formula; space group; system; theory; V/N [Å³/atom]; measured
Ni3Fe; No. 59; -; PET-OMat-S (machine-learned potential); 11; Ni3Fe (Pm-3m): volume 11.14 Å³/atom (diffraction)
TiTaMo6; P4/mmm; +3% uniaxial strain along [100]; SevenNet-l3i5 (machine-learned potential); 16; -